Calculated properties

We ran HSE06 on MgSnF6 (space group R-3) and found that its theoretical Eg (direct) is 7.86 eV and its theoretical E_gap with SO coupling is 7.83 eV. We ran HSE06 on Cr2GeO5 (space group Cmcm) and found that its theoretical Eg (direct) is 3.62 eV, its mass density is 5.00 g/cm³ and its decomposition energy ΔEd (compound minus competing phases) is 76 meV/atom. When YZnAsO (space group P4/nmm, #129) is calculated with HSE06, the theoretical Eg (direct) is 1.81 eV and the theoretical E_gap with SO coupling is 1.71 eV. When YZnAsO (P4/nmm) is measured, the band gap is 1.9 eV (optical). We ran HSE06 on herzenbergite (stannous sulfide) and found that its theoretical Eg (direct) is 1.32 eV. Experimentally, SnS (Pnma) has a smallest direct gap of 1.23 eV (20 K, photoreflectance).